MEAM (force field) predicts that the (110) facet of B2 CoFe (6.0 Å slab) has a surface energy σ of 2.49 J/m².
PBEsol predicts that the (001) facet of SnOS (P2$_{1}$3, no. 198) (8.6 Å slab) has a computed direct band gap of 0.680 eV.
SevenNet-l3i5 (machine-learned potential) gives the (11$\bar{2}$0) facet of Ag$_{2}$GaAlO$_{4}$ (P$\bar{3}$m1, no. 164) (6.0 Å slab) a surface energy σ of 0.76 J/m².
TPSS gives S on the N site (site 1 of 3) in Zr$_{3}$CN$_{2}$ (P$\bar{1}$, no. 2) (1 in every 8 substituted) a density of states N(E) averaged over approximately E$_{F}$ ± 0.4 eV of 0.286 states/eV per atom.
PBEsol predicts that CuAg$_{3}$Cl$_{4}$ (P$\bar{4}$3m, no. 215) has a cell volume per atom of 23.6 A^3/atom.
r²SCAN predicts that a neutral Ge monovacancy (site 3 of 3) in Ge$_{3}$C (P$\bar{6}$m2, no. 187) (32 atoms per supercell) has a density of states N(E) averaged over approximately E$_{F}$ ± 0.4 eV of 0.202 states/eV per atom.
r²SCAN predicts that the (11-20) surface of MgReN2 (P63/mmc) (5.8 Å film) has a vacuum work function of 4.40 eV.
PBEsol predicts that a (001) film of CrB (about 7 Å thick, with V for the outermost Cr) has a density of states N(E) averaged over approximately E$_{F}$ ± 0.2 eV of 0.797 states/eV per atom.
PBE predicts that YSc2AlN4 (R3m) has an elastic modulus C$_{33}$ of 415.3 GPa and an elastic modulus C$_{44}$ of 120.6 GPa.
PBE+rVV10L predicts that a neutral In monovacancy in InAlN$_{2}$ (Cm, no. 8) (+1% biaxial strain in the (10$\bar{1}$0) plane of the ordered structure, 32-atom supercell, referenced to the pure elements) (remark: doubtful: it includes the strain energy of another functional's geometry) has a defect formation energy of 5.53 eV.
PBEsol gives the (110) surface of Ni2GaAl (Fm-3m) (4.1 Å film) a vacuum work function of 4.85 eV.
PBE gives the (100) facet of Li$_{2}$BaSi (Pmmn, no. 59) (4.7 Å slab) a surface energy σ of 0.48 J/m².
PBEsol predicts that the (110) facet of Ni$_{2}$ZnGa (P4/mmm, no. 123) (6.1 Å slab) has an average nearest-neighbor distance of 2.419 Å, a geometric slab thickness excluding atomic radii of 4.441 Å and a separation of the closest pair of atoms of 2.351 Å.
PET-OMat-S (machine-learned potential) gives Sn substituting for P in β-Li3PO4 (Pmn21) (1 in 4) a substitution energy E$_{sub}$ of 7.02 eV.
WC predicts that the (100) facet of LaRhGe$_{3}$ (I4mm, no. 107) (4.4 Å slab) has a surface energy σ of 1.17 J/m².
PBE+D3(BJ) predicts that a sheet of NbMoS4 (Cm) (2 layers) has a vacuum work function of 6.03 eV.
PBE predicts that A15 Cr$_{3}$Si has a density of states N(E) averaged over approximately E$_{F}$ ± 0.4 eV of 0.709 states/eV per atom.
PBE+D3(BJ) predicts that the (11-20) surface of ZnTlGaO4 (R3m) (8.5 Å film) has an electron affinity of 5.42 eV.
r²SCAN+rVV10 predicts that MgSn$_{2}$Ge$_{3}$O$_{6}$ (Pmm2, no. 25) has an E$_{f}$ of -1.43 eV/atom.
PBE+rVV10L gives Mo$_{4}$CoPtNi$_{2}$ (P4/mmm, no. 123) a net magnetic moment μ of 0.17 μB per atom.
SevenNet-0+D3(BJ) (machine-learned potential) predicts that In on the Ge site (site 1 of 3) in Ge$_{3}$Si$_{3}$N$_{8}$ (Cc, no. 9) (1 in every 6 substituted) has a substitution energy E$_{sub}$ of 2.83 eV.
PBEsol predicts that the (0001) facet of rh-In$_{2}$O$_{3}$ (9.7 Å slab) has a computed electronic band gap of 1.41 eV. In experiments on bulk In2O3 (corundum type, R-3c), the band gap is 3.0 eV (approximate).
PBE+D3(BJ) predicts that Hf$_{2}$Sn$_{3}$S$_{5}$Se$_{5}$ (P3m1, no. 156) has a harmonic mean of the directional hole effective masses of 0.334 m₀.
r²SCAN gives Zn6P3I2Br (P31m) a CBM effective mass of 0.24 m₀.
PBE gives the (100) surface of PtPdGeSi (Pmn21) (3.6 Å film) a vacuum work function of 4.74 eV.
LDA predicts that the (11$\bar{2}$0) facet of CdZnSSe (P3m1, no. 156) (4.0 Å slab) has an electron affinity of 3.43 eV.
MACE-MPA-0+D3(BJ) (machine-learned potential) gives neutral antisite As on the Al sublattice (site 2 of 4) in Al$_{4}$BAs$_{5}$ (R3m, no. 160) (supercell size: 40 atoms, reference: pure elements) a defect formation energy of 1.79 eV.
PBE+D3(BJ) predicts that SnGeS$_{2}$Se$_{2}$ (Pm, no. 6) has an E$_{f}$ of -0.31 eV/atom.
PBE predicts that a neutral Co monovacancy in FeCoSi$_{4}$ (R$\bar{3}$m, no. 166) (24 atoms per supercell) has an avg. 1NN radial relaxation around the defect (+ outward, − inward) of 0.017 Å and a max. displacement of host atoms of 0.072 Å.
PBEsol gives B1 InN a cell volume per atom of 12.5 A^3/atom. Experiment gives InN (P63mc) a volume of 15.39 Å³/atom (diffraction).
SCAN gives neutral antisite Ag on the Li sublattice (next to 4 Al and 4 Li) in Li$_{2}$AgAl (F$\bar{4}$3m, no. 216) (supercell size: 32 atoms, reference: pure elements) (remark: doubtful: it includes the strain energy of another functional's geometry) a defect formation energy of -0.05 eV.
PBE predicts that the (101) facet of EuCo$_{2}$Si$_{2}$ (I4/mmm, no. 139) (3.6 Å slab) has a largest local spin magnetic moment μ$_{spin}$ of 6.531 μ_B.